Simulation summary

When Fr2LiIr(CN)6 (Fm-3m) is calculated with r²SCAN+rVV10, the compression modulus is 32 GPa. We ran r²SCAN+rVV10 on LiNbO3 (P21/m) and found that its compression modulus is 107 GPa. When LiNbO3 (trigonal, R3c) is measured, the bulk modulus is 114.9 GPa (single crystal, 293 K, Hill average of single-crystal constants, adiabatic, resonance). When Ba2LaTaO6 (Cmc21) is calculated with r2SCAN, the compression modulus is 63 GPa. We ran r²SCAN+rVV10 on Na2Bi2Fe3F17 (P-1) and found that its compression modulus is 38 GPa. When LaEuAl2O6 (R32) is calculated with PBE, the compression modulus is 179 GPa. When Hg2NBr (P63/mmc) is calculated with r²SCAN+rVV10, the compression modulus is 62 GPa. When Ba3N2 (R-3c) is calculated with r²SCAN+rVV10, the compression modulus is 45 GPa. When LaLuIr4P4 (P4mm) is calculated with r2SCAN, the compression modulus is 195 GPa. We ran r2SCAN on D019 ZrNi3 (P63/mmc) and found that its compression modulus is 188 GPa. When NbW5B4 (Pmm2) (no spin) is calculated with r2SCAN, the compression modulus is 333 GPa. When GdMgCu2 (Fm-3m) is calculated with PBE, the compression modulus is 67 GPa. When NaCaV2O6 (C2/m) is calculated with r2SCAN, the compression modulus is 76 GPa. We ran r2SCAN on RbC2N3 (R3) (no spin) and found that its compression modulus is 57 GPa. We ran PBE on RuBe3 (P63/mmc) and found that its compression modulus is 168 GPa. When AuInTe2 (I-42m) is calculated with r²SCAN+rVV10, the compression modulus is 23 GPa. When V2Be2SiB (Cmcm) is calculated with r2SCAN, the compression modulus is 212 GPa. We ran r2SCAN on EuCdPb (P63mc) and found that its compression modulus is 41 GPa. We ran r2SCAN on Li2Eu2H5F (P4/mmm) and found that its compression modulus is 54 GPa. When NaF2 (P-1) is calculated with r²SCAN+rVV10, the compression modulus is 26 GPa. When Cs3RbO2 (P-3m1) is calculated with r²SCAN+rVV10, the compression modulus is 12 GPa. We ran r2SCAN on TaW2ReB4 (Pmm2) and found that its compression modulus is 343 GPa. We ran r2SCAN on ellisite (Tl3AsS3) and found that its compression modulus is 19 GPa. When YPtIn (P-62m) is calculated with r2SCAN, the compression modulus is 110 GPa. We ran r2SCAN on Heusler Ru2TiGa (Fm-3m) and found that its compression modulus is 232 GPa. When Li2OsZn3 (P-3m1) is calculated with r2SCAN, the compression modulus is 94 GPa. When Rb2Li4Te3 (I4/mmm) is calculated with r2SCAN, the compression modulus is 21 GPa. We ran r2SCAN on ceria (CeO2) (Fm-3m) and found that its compression modulus is 192 GPa. Measurements on it find a bulk modulus of 220 GPa (powder, high-pressure synchrotron X-ray diffraction). When SiO2 (I4/m) is calculated with r2SCAN, the compression modulus is 195 GPa. As measured, SiO2 (rutile type, P42/mnm) has a bulk modulus of 306 GPa (single crystal, Brillouin scattering). We ran r2SCAN on Gd3SnC (Pm-3m) and found that its compression modulus is 81 GPa. We ran r2SCAN on Ta5WC4 (P63/mmc) and found that its compression modulus is 301 GPa. When Eu2CoO4 (I4/mmm) is calculated with r²SCAN+rVV10, the compression modulus is 180 GPa. When RbBiO2 (C2/c) is calculated with r²SCAN+rVV10, the compression modulus is 32 GPa.